Simulation summary

Sr12Zn6Al in Im-3 / r2SCAN meta-GGA / cell volume per atom: 36.9 Å³/atom
Eu1 In2 S2 Se2 in Cccm, No. 66 / r2SCAN+rVV10 / cell volume per atom: 26.5 Å³/atom
In3 Ru1 Si2 Y3 in P-62m, No. 189 / r2SCAN meta-GGA / cell volume per atom: 21.7 Å³/atom
Ni2 Np1 Rb2 S4 in C2/m, No. 12 / r2SCAN meta-GGA / cell volume per atom: 23.3 Å³/atom
TbRhGe2 in Immm / r2SCAN meta-GGA / cell volume per atom: 18.8 Å³/atom
Cu1 S4 Ti2 in C2/m, No. 12 / r2SCAN meta-GGA / cell volume per atom: 16.9 Å³/atom; vs experimental value: Cu1 S4 Ti2 (Fd-3m): volume 17.89 Å³/atom (293 K, diffraction)
C10H11ClN2O2S in P-1, No. 2 / r2SCAN+rVV10 / cell volume per atom: 10.2 Å³/atom
Bi3 Sc1 Sr1 in Pbcm, No. 57 / r2SCAN+rVV10 / cell volume per atom: 31.5 Å³/atom
Na1 S2 Tm1 in R-3m, No. 166 / r2SCAN meta-GGA / cell volume per atom: 21.9 Å³/atom; vs experimental value: volume 21.88 Å³/atom (293 K, diffraction)
KNa2BiI6 in C2 / r2SCAN+rVV10 / cell volume per atom: 40.2 Å³/atom
C10H8N4O2 in P-1, No. 2 / r2SCAN+rVV10 / cell volume per atom: 9.8 Å³/atom; vs experimental value: volume 10.26 Å³/atom (293 K, diffraction)
Ca1 H4 Th1 in P4/mmm, No. 123 / r2SCAN meta-GGA / cell volume per atom: 13.3 Å³/atom
Au1 Mn1 Zn4 in P6/mmm, No. 191 / r2SCAN meta-GGA / cell volume per atom: 14.6 Å³/atom
Ba2 O6 Os1 Rb1 in P21/c, No. 14 / r2SCAN meta-GGA / cell volume per atom: 17.1 Å³/atom
LaYMgIn in F-43m / r2SCAN meta-GGA / cell volume per atom: 28.8 Å³/atom
Cd1 O1 in P63/m, No. 176 / r2SCAN meta-GGA / cell volume per atom: 19.7 Å³/atom; vs experimental value: Cd1 O1 (Fm-3m): volume 12.94 Å³/atom (diffraction)